According to r²SCAN+SOC, cubic palladium diselenide (at 5 gigapascals) has a computed band gap of 0.00 eV. In experiments on PdSe2 (Pbca) at ambient pressure, the band gap is 0.4 eV (powder, resistivity). According to DFT-LDA, AgSnZnMnSe$_4$ (space group C2) (↑↑↓) has a density of states within about 0.4 eV of the Fermi level of 0.308 states/eV per atom, a spin polarisation near the Fermi level of -1.72 %, a largest spin moment on one atom of 3.712 μB and an energy relative to the parallel start of 68.36 meV per Mn atom. At the mBJ level, double perovskite strontium aluminum tantalate (biaxial ε$_∥$ = +1.5%, (110) plane) shows an onset of strong absorption (10 per μm) of 5.562 eV, a reflectance at 589 nm of 10.43 %, a refractive index at 589 nm of 1.954, an extinction coefficient at 589 nm of 0.000, a refractive index at 193 nm of 1.954 and an extinction coefficient at 193 nm of 1.359. At the GLLB-SC level, β-krypton difluoride (space group P4$_2$/mnm) (at 1 gigapascals) (remark: doubtful) shows an electron effective mass of 1.78 electron masses. According to DFT (PBEsol), Pu$_4$As$_3$P (space group Pm-3m) (biaxial ε$_∥$ = +1%, (001) plane) has a volume of 23.8 Å³ per atom. At the HSE06 hybrid DFT level, LiAl$_2$ (space group Fm-3m) shows a formation energy of 0.20 eV per atom. At the SevenNet-l3i5 (machine-learned potential) level, Sr$_6$SiGeO$_2$ (space group P4/mmm) shows a shear modulus (Hill average) of 23.30 GPa, a Young's modulus (Hill average) of 58.23 GPa, an elastic constant C11 of 73.82 GPa, an elastic constant C12 of 21.09 GPa, an elastic constant C13 of 21.14 GPa and an elastic constant C33 of 74.13 GPa. At the DFT (PBEsol) level, Li$_4$Pb$_2$S$_5$O (space group Cm) shows a shear modulus (Hill average) of 9.20 GPa, a Young's modulus (Hill average) of 25.40 GPa, a Poisson's ratio (Hill average) of 0.380, a longitudinal speed of sound in a polycrystal of 3.351 km/s and a transverse speed of sound in a polycrystal of 1.475 km/s.